formula & symmetry & system & experiment & method & remark & result \\
\hline
Na$_{2}$AgPoF & P4/mmm & - & - & DFT (LDA) & doubtful: the cell and its end members may not have kept one structure & energy of mixing from Na3PoF and Ag3PoF in the Pm-3m structure -74.65 meV/atom \\
wolframite-type MgWO$_{4}$ & - & +2.25% shear, axes [100] and [010] & unstrained MgWO4 (P2/c): refractive index 1.988 (at 633 nm, least principal value, prism coupler) & HSE06+BSE & - & binding energy of the lowest direct exciton 1.076 eV; energy of the lowest bright exciton 4.034 eV; refractive index at 589 nm with excitons 2.194 \\
BeAg2GeTe3Se & P1, triclinic & +3% biaxial strain in the (001) plane, other dimensions held & - & DFT (r2SCAN) & - & calculated band gap 0.67 eV \\
Zn$_{6}$PbS$_{6}$Se & R3m & - & - & r²SCAN+rVV10 & doubtful: the gap is so narrow that the bands may be crossed or inverted & calculated smallest direct gap 1.169 eV \\
AlZn & I4$_{1}$/amd & - & - & hybrid DFT (HSE06) & doubtful: it includes the strain energy of another functional's geometry & formation energy 0.05 eV/atom \\
YGe$_{2}$TaO$_{8}$ & I$\bar{4}$m2 & - & - & DFT-PBEsol & - & formation energy -2.44 eV/atom \\
CsCdTlCl6 & P312 & - & - & DFT-PBEsol & - & elastic constant C33 15.80 GPa; elastic constant C44 5.89 GPa; Poisson's ratio (Hill average) 0.342; longitudinal speed of sound in a polycrystal 2.500 km/s; transverse speed of sound in a polycrystal 1.224 km/s; elastic Debye temperature 126.5 K \\
LiScAuAl & F$\bar{4}$3m & - & - & DFT-PBEsol & without LO-TO splitting & highest zone-center phonon frequency 380 cm-1 \\